At the mTASK level, the $\mathrm{Cd_{Al}}$ defect (next to 4 As) in GaAl$_3$PAs$_3$ (Amm2, orthorhombic) (1 in every 18 substituted) shows a computed widest gap near the Fermi level of 2.063 eV and a computed gap between filled and empty levels of 0.000 eV.
At the TASK level, the $\mathrm{B_{Ga}}$ defect (site 5 of 5) in Ga$_7$AlP$_6$As$_2$ (Cmm2, orthorhombic) (B doping level: 14.3%) shows a computed widest gap near the Fermi level of 1.694 eV and a computed gap between filled and empty levels of 1.694 eV.
According to DFT (PBEsol), a neutral Ga-on-As antisite in GaAl4P4As (R3m) (70-atom cell) (remark: doubtful) has a computed widest gap near the Fermi level of 0.480 eV.
According to B3LYP, the neutral $\mathrm{V_{P}}$ defect (site 5 of 7) in In$_6$AlP$_7$ (R3m, rhombohedral) (calculated in a cell of 42 atoms) (remark: doubtful: the run may have ended in a false, metastable or unconverged electronic or spin state) has a computed widest gap near the Fermi level of 0.476 eV, a computed gap between filled and empty levels of 0.000 eV, a net spin moment of the cell of 0.500 μB and a largest spin moment on one atom of 0.094 μB.
According to DFT (PBEsol), Ge4SSeTe2 (No. 160) has a computed widest gap near the Fermi level of 0.348 eV and a computed gap between filled and empty levels of 0.348 eV.
At the HSE12s level, alpha-La$_2$W$_2$O$_9$ shows a computed widest gap near the Fermi level of 4.884 eV and a computed gap between filled and empty levels of 4.884 eV.
According to DD-r2SCANH, the $\mathrm{O_{S}}$ defect in Zn$_4$SSe$_2$Te (R3m, rhombohedral) (1 in every 4 substituted) has a computed widest gap near the Fermi level of 0.921 eV and a computed gap between filled and empty levels of 0.921 eV.
According to WC, the $\mathrm{Cs_{Ba}}$ defect in frankdicksonite (BaF$_2$) (1 in every 8 substituted) has a computed widest gap near the Fermi level of 6.748 eV and a computed gap between filled and empty levels of 0.000 eV. Measurements on undoped BaF2 (fluorite, Fm-3m) find a band gap of 10.59 eV (low temperature).
At the mBJ level, ZnTe shows a computed widest gap near the Fermi level of 2.457 eV and a computed gap between filled and empty levels of 2.457 eV. In experiments on it, the band gap is 2.3 eV (300 K).
At the HSE06 hybrid DFT level, the $\mathrm{Ru_{Cu}}$ defect in Cu$_2$HgSiS$_4$ (Pmn2$_1$, orthorhombic) (1 in every 8 substituted) shows a computed widest gap near the Fermi level of 1.169 eV, a computed gap between filled and empty levels of 1.169 eV, a net spin moment of the cell of 3 μB and a largest spin moment on one atom of 2.061 μB.
At the r2SCAN+rVV10 level, K3Ta2FeO9 (P-3m1) shows a computed widest gap near the Fermi level of 0.354 eV and a computed gap between filled and empty levels of 0.354 eV.
At the r2SCAN+D3(BJ)-ATM level, the $\mathrm{Cl_{S}}$ defect (site 1 of 3) in LiBa$_2$AlS$_4$ (P2$_1$/m, monoclinic) (1 in every 16 substituted) shows a computed widest gap near the Fermi level of 2.728 eV and a computed gap between filled and empty levels of 0.000 eV.
At the HSE06+D3 level, the $\mathrm{As_{N}}$ defect in SbN$_2$F$_5$ (Immm, orthorhombic) (1 in every 8 substituted) shows a computed widest gap near the Fermi level of 3.225 eV and a computed gap between filled and empty levels of 3.225 eV.
At the HSE06 hybrid DFT level, P substituting for O (site 2 of 3) in clinopyroxene MgGeO3 (C2/c) (1 in 24) shows a computed widest gap near the Fermi level of 1.776 eV, a computed gap between filled and empty levels of 1.776 eV, a net spin moment of the cell of 1 μB and a largest spin moment on one atom of 0.384 μB. Experiment gives undoped MgGeO3 (Pbca) an optical gap of 5.68 eV (polycrystal, 295 K, diffuse reflectance).
According to HSE06 hybrid DFT, the $\mathrm{P_{O}}$ defect (site 2 of 3) in Al$_4$CO$_4$ (Cmc2$_1$, orthorhombic) (1 in every 16 substituted) (remark: doubtful: the run may have ended in a false, metastable or unconverged electronic or spin state) has a computed widest gap near the Fermi level of 1.204 eV, a net spin moment of the cell of 0.000 μB and a largest spin moment on one atom of 0.000 μB.
According to HSE06 hybrid DFT, the neutral $\mathrm{V_{W}}$ defect in SrW$_2$O$_6$ (C2/m, monoclinic) (calculated in a cell of 27 atoms) has a computed widest gap near the Fermi level of 5.100 eV and a computed gap between filled and empty levels of 5.100 eV.
At the DFT (PBEsol) level, the $\mathrm{Pb_{Ir}}$ defect in a sheet of IrSF (1 in every 12 substituted) shows a computed widest gap near the Fermi level of 1.113 eV and a computed gap between filled and empty levels of 0.000 eV.
At the HSE06 hybrid DFT level, Hf$_3$Sn$_2$S$_5$Se$_5$ (P3m1, trigonal) shows a computed widest gap near the Fermi level of 1.022 eV and a computed gap between filled and empty levels of 1.022 eV.
At the HSE06 hybrid DFT level, a neutral Te vacancy (site 1 of 3) in Cd7S3SeTe3 (R3m) (42-atom cell) shows a computed widest gap near the Fermi level of 0.588 eV and a computed gap between filled and empty levels of 0.588 eV.
According to HSE06 hybrid DFT, In$_2$Al$_2$PSb$_3$ (P$\bar{4}$m2, tetragonal) has a computed widest gap near the Fermi level of 1.061 eV and a computed gap between filled and empty levels of 1.061 eV.
At the HISS level, P substituting for S (next to 2 Th) in Cs2ThH2S4 (P-1) (1 in 16) (remark: doubtful) shows a computed widest gap near the Fermi level of 1.731 eV.
At the r2SCAN meta-GGA level, Cl substituting for S in a sheet of MoSSe (1 in 12) shows a computed widest gap near the Fermi level of 1.414 eV and a computed gap between filled and empty levels of 0.000 eV.
According to SCAN0, Ti substituting for Bi in Bi2SiO5 (Cmc21) (1 in 8) has a computed widest gap near the Fermi level of 3.538 eV, a computed gap between filled and empty levels of 3.538 eV, a net spin moment of the cell of 1 μB and a largest spin moment on one atom of 0.896 μB.
According to MS-B86bl, Mg3Al2Pb10S15 (P1) (close pair) has a computed widest gap near the Fermi level of 0.259 eV and a computed gap between filled and empty levels of 0.000 eV.
According to HISS, the neutral $\mathrm{As_{Al}}$ defect in In$_3$AlAs$_3$Sb (Pm, monoclinic) (calculated in a cell of 32 atoms) has a computed widest gap near the Fermi level of 1.033 eV and a computed gap between filled and empty levels of 1.033 eV.
At the HSE06 hybrid DFT level, the $\mathrm{Si_{As}}$ defect in wurtzite InAs (Si doping level: 6.25%) shows a computed widest gap near the Fermi level of 0.333 eV and a computed gap between filled and empty levels of 0.000 eV. When InAs (wurtzite, P63mc) is measured, the band gap is 0.48 eV (nanostructure, 10 K, polarized photocurrent spectroscopy).
According to r2SCAN meta-GGA, BeZn3Te4 (P3m1) has a computed widest gap near the Fermi level of 2.091 eV and a computed gap between filled and empty levels of 2.091 eV.
According to DD-RSH-CAM, CsNbP$_2$O$_8$ (C2/m, monoclinic) has a computed widest gap near the Fermi level of 6.620 eV and a computed gap between filled and empty levels of 6.620 eV.
At the r2SCAN+D3(BJ)-ATM level, CaTiO$_3$ (Imma, orthorhombic) shows a computed widest gap near the Fermi level of 2.654 eV and a computed gap between filled and empty levels of 2.654 eV. Experimentally, CaTiO3 (Pnma) has a band gap of 3.5 eV (powder).
According to HSE06 hybrid DFT, the neutral $\mathrm{V_{Al}}$ defect (site 3 of 4) in InAl$_2$Sb$_3$ (Pm, monoclinic) (calculated in a cell of 24 atoms) has a computed widest gap near the Fermi level of 0.947 eV and a computed gap between filled and empty levels of 0.000 eV.
At the DFT (PBEsol) level, MgAl$_2$GeO$_6$ (C2/c, monoclinic) shows a computed widest gap near the Fermi level of 2.818 eV and a computed gap between filled and empty levels of 2.818 eV.
At the BLYP level, ScZn2SbO6 (R3) shows a computed widest gap near the Fermi level of 2.813 eV and a computed gap between filled and empty levels of 2.813 eV.